With AM05, we obtain for orthorhombic Eu3In2P4 [Pnnm, no. 58] a volume of 23.7 A^3/atom. In experiments on it, the volume is 25.59 Å³/atom (90 K, diffraction).
With HSEsol, we obtain for alpha-molybdenum(VI) oxide [Pnma, no. 62] an a-axis lattice constant of 15.383 Å, a unit cell dimension b of 3.648 Å and a c-axis length of 3.856 Å. In the lab, it shows a = 3.958, b = 13.864, c = 3.698 Å (orthorhombic layered alpha, powder XRD, on the paper's own axes).
With PBEsol, we obtain for In6S7 [P21/m] a computed minimum direct energy gap of 0.07 eV. Experimentally, it has a band gap of 0.64 eV (single crystal, electrical conductivity and Hall coefficient against temperature).
Calculations on orthorhombic Re3B [Cmcm, no. 63] with r2SCANh yield an a-axis lattice constant of 2.890 Å, a unit cell dimension b of 9.281 Å and a c-axis length of 7.285 Å. Experimentally, it has a = 2.89, b = 9.313, c = 7.258 Å (diffraction, on the paper's own axes).
With rev-vdW-DF2, we obtain for tetragonal cobalt antimonate [P42/mnm, no. 136] a computed E_gap of 0.00 eV. Measurements on it find an optical gap of 1.82 eV (powder, UV-visible spectroscopy).
Calculations on tetragonal neodymium tetraboride [P4/mbm, no. 127] with r2SCAN0 yield a heat of formation of -0.67 eV/atom. Experiment gives it a formation enthalpy of -266 kJ/mol, or -0.552 eV per atom (give or take 0.016, at 298 K).
With BLYP, we obtain for α-boron suboxide a computed minimum direct energy gap of 2.13 eV.
Calculations on Pb2V2O5(SeO3)2 [P-1] (on the r2SCAN structure) with HSE06 yield a computed minimum direct energy gap of 3.70 eV.
With HSE06+D3, we obtain for rock-salt europium(II) telluride [Fm-3m, no. 225] a magnetic moment of 3.50 μB per atom.
Calculations on orthorhombic ferrous orthosilicate [Pnma, no. 62] with LDA yield a heat of formation of -1.82 eV/atom. Experimentally, Fe2SiO4 (Pnma) has a formation enthalpy of -347.3 kcal/mol (298 K).
Calculations on Zr2Co [I4/mcm] with HSE06+D3 yield a Zr spin magnetic moment ms of 0.00 μ_B and a Co spin magnetic moment ms of 1.54 μ_B.
With PBE0, we obtain for scheelite strontium tungstate a low-frequency dielectric constant of 8.8. In the lab, SrWO4 (I41/a) shows a static permittivity of 7.9 (ceramic, microwave frequency).
Calculations on YbAs [Fm-3m] with LDA yield an a-axis lattice constant of 5.623 Å. Measurements on YbAs (Fm-3m) find a = 5.698 Å (NaCl type).
Calculations on orthorhombic silicon phosphide with rev-vdW-DF2 yield a volume of 20.5 A^3/atom. When it is measured, the volume is 20.64 Å³/atom (293 K, diffraction).
With HSE06+D3, we obtain for trigonal cobalt bromide [P-3m1, no. 164] (remark: D3 may have made this false) an a-axis lattice constant of 3.716 Å and a c-axis length of 5.997 Å. Measurements on CoBr2 (P-3m1) find a = 3.728 Å (CdI2 type).
With PBE0, we obtain for orthorhombic potassium thioantimonate [Cmc21, no. 36] (remark: without LO-TO splitting) a top zone-centre optical mode of 391 cm-1. Experiment gives K3SbS4 (Cmc21) a highest zone-centre phonon of 390 cm⁻¹ (powder, Raman).
Calculations on hexagonal YNiAl [P-62m, no. 189] with MS2 yield a heat of formation of -0.55 eV/atom.
Calculations on 2-manganese tetraphosphide (on the r2SCAN structure) with HSE06 with spin-orbit coupling yield a computed minimum direct energy gap of 1.68 eV. Experimentally, MnP4 (monoclinic 8-layer (8L), C2/c) has a band gap of 0.28 eV (single crystal, thermal gap, twice the resistivity activation energy, resistivity vs temperature).
With BEEF-vdW, with its ensemble's spread, we obtain for Heusler Ni2TiIn a heat of formation of -0.33 eV/atom. As measured, it has a formation enthalpy of -114 kJ/mol (298 K, direct reaction calorimetry).
With PBE0, we obtain for B1 rubidium iodide (on the r2SCAN+rVV10 structure) a computed E_gap of 5.62 eV. In the lab, it shows a band gap of 6.15 eV (NaCl structure).
Calculations on rock-salt cobalt monoxide with revPBE yield a computed E_gap of 0.00 eV.
Calculations on Eu3Sb4S9 [Pnma] with r2SCAN0 yield a magnetic moment of 1.31 μB per atom.
With B3LYP, we obtain for normal spinel magnesium aluminum oxide a high-frequency relative permittivity of 2.84. Experimentally, it has an electronic permittivity of 2.77 (300 K, infrared reflectance).
With RPBE, we obtain for tetragonal HfAu [P4/nmm, no. 129] an a-axis lattice constant of 3.538 Å and a c-axis length of 6.433 Å. As measured, it has a = 3.46 Å (TiCu type (B11)).